With DFT-PBEsol, we obtain for ordered Ta0.5Nb1.5Mo [P-3m1, #164] a volume of 16.6 Å³ per atom.
With DFT-PBE, we obtain for the Hf2ZrCN2(010) surface [Imm2, #44] (9.2 Å film) a surface energy of 1.49 J/m².
Calculations on a neutral Ge vacancy (next to 3 Hf, 2 Si and 4 Ti) in HfTiSiGe [P1] (32-atom cell) with DFT-PBEsol yield a mean outward shift of the defect site's first shell of neighbours of -0.047 Å and a largest shift of a host atom of 0.226 Å.
Calculations on a neutral Cd-on-As antisite (4-fold site) in BaSrCd4As4 [P-3m1] (30-atom cell) with PBEsol+D3(BJ) (remark: doubtful: a missing or small moment may come from starting with too little spin, or none) yield a net spin moment of the cell of 0.000 μB and a largest spin moment on one atom of 0.000 μB.
Calculations on a neutral Ta vacancy defect (Vac_{Ta}) in TaNb2N3 [P-6m2, #187] (24-atom cell, from the pure elements) with DFT-PBE yield a formation energy of 3.61 eV.
With DFT-PBEsol, we obtain for a neutral Al vacancy defect (Vac_{Al}) in Ga3AlP3As [P3m1, #156] (32-atom cell, from the pure elements) (remark: doubtful) a formation energy of 4.46 eV.
Calculations on the orthorhombic BaGeO3(001) surface (6.4 Å film) with DFT-r2SCAN yield an ionization energy of 5.45 eV.
Calculations on CdCr2Se4 [I4_1/amd, #141] with DFT-PBEsol yield a largest spin moment on one atom of 2.951 μB.
Measurements on bulk SiC (4H polytype, P63mc) find a band gap of 3.26 eV. With DFT (LDA), we obtain for the (10-10) surface of 4H-SiC [P63mc] (8.0 Å film, hydrogen-capped) a calculated band gap of 2.70 eV.
With DFT-PBEsol, we obtain for AlBN2 [P3m1, #156] a lattice constant a of 2.851 Å, a lattice constant c of 4.665 Å, a density of 3.327 g/cm³, a mean distance to the nearest neighbour of 1.641 Å and a shortest distance between two atoms of 1.518 Å.
Calculations on a neutral Ti-on-Hf antisite (site 1 of 4) in Hf4TiC2N3 [Cm] (30-atom cell) with DFT-r2SCAN yield a density of states within about 0.4 eV of the Fermi level of 0.212 states/eV per atom.
Measurements on CdSnO3 (Pnma) find an optical gap of 3.0 eV (at an unstated temperature). With DFT-PBE, we obtain for perovskite CdSnO3 a calculated smallest direct gap of 0.762 eV.
With SCAN, we obtain for a two-dimensional (2D) nanosheet of SnPb3TeSSe2 (remark: doubtful: it includes the strain energy of another functional's geometry) an energy of mixing from SnPb3S2Se2 and SnPb3Te2Se2 as such sheets of -3.445 meV/atom.
Calculations on neutral O at an interstitial site (O_{i}) in C [Fmmm, #69] (48-atom cell, from the pure elements) with r2SCAN+rVV10 yield a formation energy of 1.59 eV.
Calculations on CdZn5S3O3 [P3m1, #156] with SevenNet-0 (machine-learned potential) yield a formation energy of -0.98 eV per atom.
Calculations on a Pt dopant on an Ir site (Pt_{Ir}) in Cu3Au-type HfIr3 (1 in 24) with DFT-PBE yield a lattice constant a of 3.966 Å, a mean distance from the doped site to its 12 nearest neighbours of 2.815 Å and a change in volume per atom of 0.146 %.
Experiment gives Cu (Fm-3m) a volume of 11.81 Å³/atom (diffraction). With optB88-vdW, we obtain for hcp Cu [P63/mmc] a volume of 12.0 Å³ per atom.
Calculations on the (100) surface of InGaAl2N4 [I-4] (11.5 Å film) with rVV10 yield an ionization energy of 4.96 eV.
Calculations on the cubic GaSb(110) surface (4.3 Å film) with DFT-PBEsol yield a mean distance to the nearest neighbour of 2.607 Å, a distance between the film's outermost nuclei of 2.755 Å and a shortest distance between two atoms of 2.607 Å.
Calculations on a neutral Ta vacancy defect (Vac_{Ta}) in cubic SrTaO3 (40-atom cell, from the pure elements) with PET-OMat-S (machine-learned potential) yield a formation energy of -0.12 eV.
With LAK, we obtain for the PbHgS2(11-20) surface [R3m, #160] (4.1 Å film) an electron affinity of 3.09 eV.
Calculations on SrCu4As2 [R-3m, #166] with DFT-PBE yield a density of states within about 0.4 eV of the Fermi level of 0.229 states/eV per atom.
With DFT-PBEsol, we obtain for the CrB-type NiB(001) surface (10.4 Å film) a work function of 5.33 eV.
Calculations on the ordered Sc0.6Al0.4N(100) surface [C2/m, #12] (3.5 Å film) with DFT-PBE yield an electron affinity of 3.93 eV.